{"compound": "monoclinic Hf2S5SeSn", "space_group": "Cm, monoclinic", "system": "freestanding sheet, number of layers: 2", "method": "rVV10", "remark": "doubtful", "ionization potential [eV]": 6.40}
{"compound": "tetragonal Cs2H4Ni(100) slab", "space_group": "I4/mmm, tetragonal", "system": "12.2 Å slab", "method": "DFT (LDA)", "ionization potential [eV]": 2.85}
{"compound": "PdTl2Cl6", "space_group": "Fm-3m", "system": "(110) surface, 13.7 Å film", "method": "DFT-PBEsol", "ionization potential [eV]": 7.06}
{"compound": "rhombohedral germanium(II) selenide", "space_group": "R-3m, rhombohedral", "system": "freestanding sheet, number of layers: 2", "observed": "GeSe (orthorhombic layered, Pnma): ionisation energy = 5.48 eV (XPS)", "method": "r2SCAN+rVV10", "ionization potential [eV]": 4.67}
{"compound": "monoclinic BeCl3Tl(110) slab", "space_group": "C2/m, monoclinic", "system": "13.5 Å slab", "method": "DFT-r2SCAN", "ionization potential [eV]": 7.22}
{"compound": "tetragonal cerium disulfide(100) slab", "space_group": "P4/nmm, tetragonal", "system": "16.0 Å slab", "method": "BEEF-vdW", "ionization potential [eV]": 6.62}
{"compound": "hexagonal KLiS(11-20) slab", "space_group": "P63/mmc, hexagonal", "system": "4.2 Å slab", "method": "BEEF-vdW", "ionization potential [eV]": 3.92}
{"compound": "orthorhombic CaZrO3", "space_group": "Pnma", "system": "(001) surface, 5.6 Å film", "method": "HSE03", "ionization potential [eV]": 6.40}
{"compound": "InHBr", "space_group": "C2/m", "system": "(001) surface, 13.4 Å film", "method": "MVS", "ionization potential [eV]": 5.41}
{"compound": "trigonal GeInTe3", "space_group": "P-31m, trigonal", "system": "freestanding sheet, number of layers: 4", "method": "HSE06+D3(BJ)", "ionization potential [eV]": 5.63}
{"compound": "B4CO4", "system": "(110) slab, roughly 12 angstroms thick, using the ordered phase's crystallographic axes, outermost oxygen atoms replaced by sulfur", "method": "BLYP", "ionization potential [eV]": 5.86}
{"compound": "BaSbAsO6", "space_group": "P312", "system": "(11-20) surface, 7.7 Å film", "method": "DFT-PBEsol", "ionization potential [eV]": 6.95}
{"compound": "tetragonal ordered Rb0.8K0.2F(100) slab", "space_group": "I4/mmm, tetragonal", "system": "7.9 Å slab", "method": "DFT-r2SCAN", "ionization potential [eV]": 5.69}
{"compound": "orthorhombic Cd3Se2Te(100) slab", "space_group": "Imm2, orthorhombic", "system": "13.2 Å slab", "method": "HLE17", "ionization potential [eV]": 6.95}
{"compound": "monoclinic barium metatantalate(010) slab", "space_group": "C2/m, monoclinic", "system": "7.8 Å slab", "method": "DFT (LDA)", "ionization potential [eV]": 6.28}
{"compound": "orthorhombic HKPd(100) slab", "space_group": "Cmcm, orthorhombic", "system": "8.2 Å slab", "method": "DFT-PBEsol", "ionization potential [eV]": 3.17}
{"compound": "ordered Rb0.2K0.8F", "system": "(110) slab, film thickness ~11 Å, {321}-oriented with respect to the parent cubic axes", "method": "HISS", "ionization potential [eV]": 7.58}
{"compound": "InO3Sb", "system": "freestanding sheet", "method": "DFT-PBEsol", "ionization potential [eV]": 5.51}
{"compound": "tetragonal NbO4Rh(110) slab", "space_group": "I41md, tetragonal", "system": "11.9 Å slab", "method": "mBEEF", "ionization potential [eV]": 7.02}
{"compound": "tetragonal GaIn2P2Sb(100) slab", "space_group": "I-4m2, tetragonal", "system": "8.4 Å slab", "method": "r2SCAN+rVV10", "ionization potential [eV]": 4.72}
{"compound": "monoclinic Ga3N2P(100) slab", "space_group": "C2, monoclinic", "system": "15.2 Å slab", "method": "DFT-PBEsol", "ionization potential [eV]": 5.59}
{"compound": "K2NaNbO4", "space_group": "I-4", "system": "(100) surface, 8.6 Å film", "method": "DFT-HSE06", "ionization potential [eV]": 5.49}
{"compound": "HfSnPtS6", "system": "sheet", "method": "N12", "ionization potential [eV]": 6.48}
{"compound": "hexagonal BrHOSr(11-20) slab", "space_group": "P63mc, hexagonal", "system": "8.3 Å slab", "method": "DFT-PBEsol", "ionization potential [eV]": 6.04}